DFT results

* Fe₃Pd₁₃ (Amm2, no. 38): r²SCAN K0 182 GPa
* Ta₄Nb₂C₅ (C2/m, no. 12), single platinum impurity atom: r²SCAN solution energy of Pt 2.70 eV, Pt solution enthalpy at saturation 3.45 eV, volume change per Pt solute atom 4.1 Å³
* YHf₃N₄ (Pm3̄m, no. 221), (310)-oriented surface: r²SCAN+rVV10 specific surface energy 2.20 J m-2
* K₃NaW₂O₈ (C2/c, no. 15): r²SCAN+rVV10 shear modulus of elasticity 19 GPa, tensile modulus 49 GPa
* CuZn₂GaS₄ (I4̄, no. 82): r²SCAN atomic volume 19.1 Å³ per atom [expt.: CuZn2GaS4 (I-42m): volume = 19.03 Å³/atom (299 K, diffraction)]
* Ca₂ZnAsN (P4/mmm, no. 123), (001)-oriented surface: r²SCAN specific surface energy 0.98 J m-2
* CuAlSiTe₄ (I4̄, no. 82): HSE06+D3 atomic volume 27.2 Å³ per atom
* U₃NbC₄ (Pm3̄m, no. 221): r²SCAN+rVV10 atomic volume 14.0 Å³ per atom
* CaCu3Sn4O12 (Im-3): HSE06 calculated Eg 3.24 eV
* HfGe (Immm), (121) surface: r²SCAN work function 3.97 eV
* PuMgRhIn₃ (Pmma, no. 51): r²SCAN net spin moment 0.00 μ_B/atom
* LaIr4Ge6 (I-42m): r²SCAN calculated density 11.15 g/cc, energy above the convex hull of competing phases 32 meV atom⁻¹, cohesive energy per atom 5.60 eV per atom, electronic density of states at the Fermi level N(EF) 0.20 per eV per atom
* Pr3Ni13B2 (P6/mmm): r²SCAN (remark: 4f moments left out; the magnetic order is undecided) maximum magnetic moment on an individual atom 0.49 Bohr magnetons, μ0M 0.00 T, unsigned degree of spin polarisation at EF 0.00 %, energetic preference for ferromagnetism over the lowest-lying alternative ordering -3 meV per magnetic atom
* Zr₃Cu₄Si₆ (I4/mmm, no. 139): r²SCAN net spin moment 0.00 μ_B/atom
* SrHfSb₂ (R3̄m, no. 166), (101̄4)-oriented surface: the study of adsorption in HSE06 (starting from r²SCAN's structures) hydrogen adsorption energy calculated with the HSE06 hybrid functional 0.55 eV, sulfur adsorption energy calculated with the HSE06 hybrid functional -0.78 eV, E_ads(H) − E_ads(S) (HSE06) 1.33 eV
* CuAlGeSe4 (I-4): HSE06 calculated Eg 2.06 eV [expt.: CuAlGeSe4 (tetragonal): band gap = 2.25 eV]
* La₃SnTe₂ (C2/c, no. 15): r²SCAN+rVV10 calculated density 6.34 g/cc, energy above the convex hull of competing phases -13 meV atom⁻¹, cohesive energy per atom 5.13 eV per atom, electronic density of states at the Fermi level N(EF) 0.37 per eV per atom
* Li₅Fe₇O₁₂ (C2, no. 5): HSE06 atomic volume 9.0 Å³ per atom
* Ho₃CrO₆ (R3̄, no. 148), (213̄4)-oriented surface: band alignment (HSE06, as a correction to r²SCAN+rVV10) (remark: 4f levels left out) lowest barrier to carrier injection from silicon with the HSE06 hybrid functional -0.06 eV, VBO relative to Si (HSE06, lowest-energy facet, positive for a VBM below that of Si) -0.06 eV, HSE06 electron injection barrier from silicon at the most stable face 3.79 eV
* Ne₆₃Tl (Fm3̄m, no. 225): HSE06 calculated Eg 0.00 eV
* Ba₄Bi₂O (I4/mmm, no. 139): r²SCAN+rVV10 shear modulus of elasticity 22 GPa, tensile modulus 55 GPa
* CdZnSn₂As₄ (I4̄, no. 82): r²SCAN+rVV10 atomic volume 26.4 Å³ per atom
* CuNiS₂ (R3m, no. 160): r²SCAN+rVV10 (remark: with most of the surface rearranged) ⟨γ⟩_Wulff 0.71 J m-2, area fraction of the dominant facet family in the Wulff shape 58 %, Wulff shape flatness 1, elongation of the Wulff shape 1.16, sphericity of the equilibrium crystal shape 0.92, ΔEf (5 nm particle) -0.277 eV per atom
* Ti₂Si (I4/mcm, no. 140), (001)-oriented surface: r²SCAN specific surface energy 2.41 J m-2